First-principles data

BaMoS4 (space group No. 88), uniaxial strain ∥ [001]: -1%; r2SCAN meta-GGA; unit-cell edge length a: 6.507 Å; cell parameter along the c axis: 16.17 Å; theoretical density: 3.508 g/cm³; mean nearest-neighbour (NN) spacing: 2.365 Å; d_min(Ba–first shell): 3.251 Å; distance from Ba to its farthest first-shell neighbor: 3.301 Å
Pb2SnTiO6 (space group No. 160); r2SCAN meta-GGA; unit-cell edge length a: 5.687 Å; cell parameter along the c axis: 14.02 Å; theoretical density: 8.586 g/cm³; mean nearest-neighbour (NN) spacing: 2.079 Å
ordered In0.5GaAl0.5O3 (space group No. 146), uniaxial strain ∥ [1-100]: -0.5%; r2SCAN meta-GGA; unit-cell edge length a: 5.055 Å; cell parameter along the c axis: 13.66 Å; theoretical density: 6.197 g/cm³; mean nearest-neighbour (NN) spacing: 1.932 Å; d_min(O–first shell): 1.905 Å; distance from O to its farthest first-shell neighbor: 2.269 Å
YGaAl2N4 (space group P3m1), -1% uniaxial strain along [0001]; GGA-PBE; unit-cell edge length a: 3.303 Å; cell parameter along the c axis: 10.70 Å; theoretical density: 4.413 g/cm³; mean nearest-neighbour (NN) spacing: 1.953 Å; d_min(Y–first shell): 2.128 Å; distance from Y to its farthest first-shell neighbor: 2.336 Å
KNbO2S (space group No. 99), +3% equibiaxial strain in (001); GGA-PBE; unit-cell edge length a: 3.964 Å; cell parameter along the c axis: 6.144 Å; theoretical density: 3.372 g/cm³; mean nearest-neighbour (NN) spacing: 2.230 Å; d_min(K–first shell): 2.832 Å; distance from K to its farthest first-shell neighbor: 3.161 Å
rhombohedral Al4C3 (space group No. 166), -1.5% equibiaxial strain in (0001); GGA-PBE; unit-cell edge length a: 3.304 Å; cell parameter along the c axis: 25.23 Å; theoretical density: 3.007 g/cm³; mean nearest-neighbour (NN) spacing: 1.963 Å; d_min(C–first shell): 1.928 Å; distance from C to its farthest first-shell neighbor: 2.201 Å [observed: unstrained Al4C3 (D7_1, R-3m): a = 3.32, c = 24.95 Å; unstrained Al4C3 (hexagonal, R-3m): density = 2.95 g/cm³ (298 K)]
Pt5Se4 (space group P21/c), -4.5% biaxial strain in the (001) plane; r2SCAN meta-GGA; unit-cell edge length a: 6.317 Å; b: 4.448 Å; cell parameter along the c axis: 11.69 Å; theoretical density: 13.28 g/cm³; mean nearest-neighbour (NN) spacing: 2.402 Å; d_min(Pt–first shell): 2.386 Å [observed: Pt5Se4 (P21/c): a = 6.584, b = 4.602, c = 11.1 Å (single crystal, X-ray diffraction, on the paper's own axes); unstrained Pt5Se4 (P21/c): density = 12.98 g/cm³ (X-ray density, X-ray diffraction)]
Sr2Cu3O4Br2 (space group No. 139); GGA-PBEsol; unit-cell edge length a: 5.449 Å; cell parameter along the c axis: 13.36 Å; theoretical density: 4.937 g/cm³; mean nearest-neighbour (NN) spacing: 2.273 Å; d_min(Sr–first shell): 2.602 Å; distance from Sr to its farthest first-shell neighbor: 2.602 Å [observed: a = 5.489, c = 13.306 Å (diffraction)]
beta-Ag2Te (space group No. 14), +1.5% equibiaxial strain in (001); r2SCAN meta-GGA; unit-cell edge length a: 8.123 Å; b: 4.565 Å; cell parameter along the c axis: 8.964 Å; theoretical density: 8.127 g/cm³; mean nearest-neighbour (NN) spacing: 2.859 Å; d_min(Te–first shell): 2.848 Å [observed: Ag2Te (monoclinic beta phase, P21/c): a = 8.162, b = 4.467, c = 8.973 Å (P21/c setting, on the paper's own axes); unstrained Ag2Te (hessite, P21/c): density = 8.4 g/cm³ (calculated from X-ray cell)]
La2YAl3O9 (space group No. 65), +1.6% equibiaxial strain in (001); GGA-PBEsol; unit-cell edge length a: 5.378 Å; b: 16.12 Å; cell parameter along the c axis: 3.699 Å; theoretical density: 6.129 g/cm³; mean nearest-neighbour (NN) spacing: 2.030 Å; d_min(Al–first shell): 1.850 Å
HfZr2Ti3N6 (space group No. 12); r2SCAN meta-GGA; unit-cell edge length a: 9.895 Å; b: 4.431 Å; cell parameter along the c axis: 6.255 Å; theoretical density: 7.507 g/cm³; mean nearest-neighbour (NN) spacing: 2.195 Å; conventional-cell β: 108.3 deg
W3Mo5 (space group Cmm2), +2.4% uniaxial strain along [100]; r2SCAN meta-GGA; unit-cell edge length a: 3.236 Å; b: 4.449 Å; cell parameter along the c axis: 17.76 Å; theoretical density: 13.40 g/cm³; mean nearest-neighbour (NN) spacing: 2.745 Å; d_min(W–first shell): 2.747 Å
Ta3WC4 (space group No. 166), uniaxial strain ∥ [0001]: +1%; GGA-PBEsol; unit-cell edge length a: 3.117 Å; cell parameter along the c axis: 30.89 Å; theoretical density: 14.85 g/cm³; mean nearest-neighbour (NN) spacing: 2.205 Å; d_min(Ta–first shell): 2.212 Å; distance from Ta to its farthest first-shell neighbor: 2.225 Å
ZrTaNb2N4 (space group No. 156); GGA-PBEsol; unit-cell edge length a: 2.995 Å; cell parameter along the c axis: 11.04 Å; theoretical density: 9.950 g/cm³; mean nearest-neighbour (NN) spacing: 2.194 Å
SnPtS3Se (space group No. 46); r2SCAN meta-GGA; unit-cell edge length a: 7.523 Å; b: 10.23 Å; cell parameter along the c axis: 7.195 Å; theoretical density: 5.865 g/cm³; mean nearest-neighbour (NN) spacing: 2.447 Å
ordered Hf0.75Zr0.25O2 (space group No. 111); GGA-PBEsol; unit-cell edge length a: 5.036 Å; cell parameter along the c axis: 5.142 Å; theoretical density: 9.610 g/cm³; mean nearest-neighbour (NN) spacing: 2.057 Å